With r2SCAN+rVV10, we obtain for Cs₃RhCl₇ in P4/mbm, no. 127 a mean atomic volume of 31 A^3/atom.

Calculations on triclinic potassium magnesium titanium oxide K$_3$MgTi$_7$O$_{16}$ in P1 with r2SCAN+U yield an electric field gradient V$_{zz}$ at Mg of 0.65 ×10²¹ V/m², an EFG asymmetry parameter η at the Mg site of 0.38, an absolute value of the nuclear quadrupole coupling constant of magnesium of 3.15 MHz and a Mg NQR frequency ν$_{NQR}$ (highest line) of 0.919 MHz.

Calculations on SrRh4B in P6/mmm with r2SCAN yield a g(E$_F$) of 1.01 per eV per atom.

With r2SCAN, we obtain for orthorhombic Ti$_3$NiIr$_2$ZnAl$_2$ in Amm2 a reflection dip wavelength λ$_{dip}$ of 400 nm and a dip reflectance of 49 %.

Calculations on tetragonal intermetallic MgTi$_2$Ni$_3$ in P4/mmm with r2SCAN yield a modulus of rigidity of 51.8 GPa, a Young's modulus E of 136 GPa, a Poisson's ratio (μ) of 0.31, a ρ$_{calc}$ of 5.92 g cm⁻³, an incompressibility K of 120 GPa and an elastic anisotropy index Aᵁ of 0.32.

Calculations on Rb2ReO4 in C2/m with HSE06 yield a magnitude of the largest Re magnetic moment within atomic spheres of 0.30 Bohr magnetons.

Calculations on monoclinic rubidium nickel rhodium sulfide RbNiRhS$_3$ in P2$_1$/m with r2SCAN yield a maximum local spin magnetic moment μ$_{spin}$ within a sphere of 1.04 Bohr magnetons.

With r2SCAN, we obtain for Al2PuAmO6 in Cm a volume magnetization μ$_{0M}$ of 1.21 T and a Fermi-level spin polarization of 100 %.

Calculations on monoclinic lanthanum yttrium sulfide in P2$_1$/m with r2SCAN + spin-orbit coupling yield a valence-band spin-splitting energy of 0.00 meV, a linear-in-k valence-band spin-splitting parameter of 0.00 eV Å, a spin splitting of the conduction band of 0.00 meV and a conduction band spin splitting parameter α$_c$ of 0.00 eV Å.

With r2SCAN+rVV10, we obtain for monoclinic C$_3$H$_8$N$_4$O$_2$S in P2$_1$/c a splitting of the top two valence bands of 0.02 eV.

Calculations on orthorhombic silver selenate in Fddd with r2SCAN yield a C44 of 4.9 GPa, a C55 of 15.5 GPa and a C66 of 2.4 GPa.

Calculations on tetragonal strontium ruthenium niobium oxide Sr$_2$RuNbO$_6$ in P4/mmm with r2SCAN yield an E$_{form}$ of -2.7 eV/atom.

With r2SCAN, we obtain for rhombohedral silver palladium selenide AgPdSe$_2$ in R$\bar{3}$m a bulk modulus B$_0$ of 87 GPa.

Calculations on tetragonal intermetallic Sr$_2$YPd$_4$Ga$_3$ in P$\bar{4}$m2 with r2SCAN yield an absorption cross section per unit volume of a small sphere in water from 400 to 700 nm of 28 μm²/μm³ and an absorption cross section per unit volume of a small sphere in water from 700 to 1350 nm of 6.6 μm²/μm³.

Calculations on hexagonal barium iron nitride Ba$_3$FeN$_3$ in P6$_3$/m with r2SCAN yield a B/G of 1.82, a longitudinal acoustic velocity of 3.50 km s⁻¹, a v$_t$ of 1.97 km s⁻¹, an average sound velocity of 2.19 km s⁻¹, a θ$_D$ of 231 K and a κ$_L$,min of 0.52 W/m-K.

Calculations on tetragonal cesium neptunium oxide Cs$_4$NpO$_5$ in I4 with r2SCAN+U yield an occupation n_2p per O atom of 4.8 and a VBM-referenced center of mass of the occupied O 2p partial DOS of -1.65 eV.

Calculations on tetragonal intermetallic NiIrPt$_6$ in I4/mmm with r2SCAN yield a plasma frequency of 5.37 eV, a r.m.s. Fermi speed of 3.79 ×10⁵ m/s, a ρ$_{0λ}$ product of 7.39 ×10⁻¹⁶ Ω m², a lowest plasma frequency ω$_p$ of 4.58 eV, an ω$_p$,max of 5.72 eV and a figure of merit ρλ along the optimal transport axis of 6.59 ×10⁻¹⁶ Ω m².

With r2SCAN+rVV10 shifted to the HSE06 gap, we obtain for orthorhombic francium samarium zinc selenide FrSmZnSe$_3$ in Cmcm a long-wavelength refractive index of 2.31, an electronic contribution to the dielectric constant of 5.35, a RI at 589 nm of 2.45, a zero-frequency electronic birefringence Δn(0) of 0.114, a birefringence at 589 nm of 0.147 and a reciprocal dispersive power of 12.

Calculations on ScZrC in C2/m with r2SCAN yield an average Sc Bader charge of 1.47 e, an average Zr Bader charge of 0.83 e and an average C Bader charge of -2.31 e.

Calculations on ZrTi2Al4 in I4/mmm with r2SCAN yield a g(E$_F$) of 0.54 per eV per atom.

With r2SCAN, we obtain for CeRhGe in Pnma a mean atomic volume of 20 A^3/atom. Experimentally, it has a volume of 19.69 Å³/atom (diffraction).

Calculations on the Mössbauer signal from 121Sb nuclei in monoclinic MgSb$_2$Se$_4$ in C2/m with r2SCAN+rVV10 yield a Sb isomer shift relative to InSb of -7.91 mm/s, a Sb quadrupole coupling constant of 0.92 mm/s, an electric field gradient V$_{zz}$ at Sb of -2.10 ×10²¹ V/m² and an EFG asymmetry parameter η at the Sb site of 0.35.

With r2SCAN+rVV10, we obtain for tetragonal sodium strontium bismuth oxide NaSr$_2$BiO in P4/mmm an electric field gradient V$_{zz}$ at O of 2.00 ×10²¹ V/m², an EFG asymmetry parameter η at the O site of 0.00, an absolute value of the nuclear quadrupole coupling constant of oxygen of 1.24 MHz and an O NQR frequency ν$_{NQR}$ (highest line) of 0.371 MHz.

Calculations on Ba3Ca3As4P2 in P-62m with r2SCAN+rVV10 shifted to the HSE06 gap yield a computed absorption onset relative to the band gap of 0.71 eV, an energy at which direct absorption first reaches 10 per micrometre of 2.19 eV, a 589 nm absorption coefficient due to k-conserving transitions of 7.5 per μm and an ideal PCE at 0.5 μm absorber thickness (direct transitions only) of 14.8 %.